formula	symmetry	system	method	remark	heat of formation [eV/atom]	measured
InBNAs	R3m	-	PBE+D3(BJ)	doubtful: it includes the strain energy of another functional's geometry	-0.10	-
full-Heusler Co$_2$FeGe	-	-	r2SCAN	doubtful: it includes the strain energy of another functional's geometry	-0.23	formation enthalpy -46 kJ/mol, or -0.12 eV per atom (give or take 0.022, at 298 K, by direct synthesis calorimetry)
Co2NiIrAl4	P4/mmm	1 + 1 superlattice	PET-OMat-S (machine-learned potential)	-	-0.68	-
HfZrAlAsTe$_2$	P$\bar{4}$m2	superlattice, 2/2 stacking	PET-OMat-S (machine-learned potential)	-	-0.77	-
rock-salt cesium bromide	Fm$\bar{3}$m	-	PET-OMAD-S (machine-learned potential)	-	-1.89	CsBr (Pm-3m): formation enthalpy -405.8 kJ/mol (298 K)
PdPtBiSn	P3m1	superlattice, 1/1 stacking	PBE	-	-0.40	-
TaNbO$_4$F$_2$	Pmmm	superlattice, 3/3 stacking	PBEsol	-	-2.86	-
CoNiP$_2$	P$\bar{3}$m1	-	SevenNet-0 (machine-learned potential)	-	-0.52	-
TaWGeSi$_3$	Cm	-	PBEsol	-	-0.39	-
TaNbTiCN$_2$	Pm	superlattice, 1/1 stacking	PET-OMAD-S (machine-learned potential)	-	-1.03	-
Ag$_4$CoCuSn$_2$	Pm	superlattice, 2/2 stacking	PBEsol	-	0.09	-
Ru$_2$NiPtGeSi$_3$	Pm	superlattice, 2/2 stacking	PBE	-	-0.54	-
LaBiTe$_2$F$_2$	P3m1	superlattice, 1/1 stacking	PET-MAD-S 1.6 (machine-learned potential)	-	-2.02	-
MnSnNP	P3m1	-	PBEsol	-	0.04	-
MgZnTe2	P-4m2	-	PBE	-	-0.65	-
half-Heusler MnCoSb	-	-	PET-OMat-S (machine-learned potential)	-	-0.11	-
GeSiO4	Pmn21	-	MACE-MPA-0+D3(BJ) (machine-learned potential)	-	-2.37	-
HfZrGeSiS$_2$	P$\bar{4}$m2	superlattice, 2/2 stacking	PET-OMat-S (machine-learned potential)	-	-1.14	-
HfZrS$_2$Te$_2$	Pm	-	PBEsol	doubtful: it includes the strain energy of another functional's geometry	-1.22	-
CsSnClI$_2$	P4/mmm	-	MS2	doubtful: it includes the strain energy of another functional's geometry	-1.23	-
In$_2$AsSb	P$\bar{4}$m2	-	PET-MAD-S 1.6 (machine-learned potential)	-	-0.28	-
LiLaCdAs2	Pmmm	-	r2SCAN	-	-0.88	-
Hf$_3$ZrC$_2$N$_2$	Pm	-	PBEsol	-	-1.55	-
CoIrAl2	P4/mmm	-	PBEsol	-	-0.77	-
B$_2$TaNbO$_8$	I$\bar{4}$m2	superlattice, 1/1 stacking	SevenNet-0 (machine-learned potential)	-	-2.62	-
ZrTiSe$_2$S$_2$	P$\bar{3}$m1	superlattice, 2/2 stacking	PBE+D3(BJ)	-	-1.39	-
Co$_2$Cu$_2$AlGaAs$_2$	Pm	superlattice, 1/1 stacking	SevenNet-l3i5 (machine-learned potential)	doubtful: it relaxed to a cell whose proportions differ from the given one's by over 8%	-0.17	-
CdZnTe$_2$	P3m1	-	PBEsol	-	-0.37	-
Mn2SbAs	P-6m2	3 + 3 superlattice	MACE-MPA-0 (machine-learned potential)	-	-0.16	-
SrCaH$_4$	P4/nmm	superlattice, 2/2 stacking	PBE	-	-0.53	-
TiRuNiAl	P4mm	-	PBE	-	-0.66	-
Co4NiPtCu2	P2/m	1 + 1 superlattice	LDA	doubtful: it includes the strain energy of another functional's geometry	0.11	-